tetragonal HfTi2C3 (space group I4/mmm) by PET-OMAD-S (machine-learned potential) → enthalpy of formation -0.9 eV atom⁻¹
ZB gallium arsenide, under 1 GPa by DFT-PBEsol → unit-cell parameter a 5.635 Å, crystal density 5.369 g/cm³, nearest-neighbor distance averaged over all atoms 2.440 Å, d_min(As–first shell) 2.440 Å, longest As–X distance (X = first-shell neighbor) 2.440 Å, volume strain ε_V -1.357 %; vs lab value: GaAs (cubic, F-43m) at ambient pressure: density = 5.32 g/cm³ (298 K); GaAs (zinc blende, F-43m) at ambient pressure: a = 5.63 Å
TiSiN (space group I-4m2) by RPBE → volume 12 Å³/atom
orthorhombic AlCu (space group Pmma) by DFT-r2SCAN → volume 13 Å³/atom; vs lab value: AlCu (C2/m): volume = 14.03 Å³/atom (diffraction)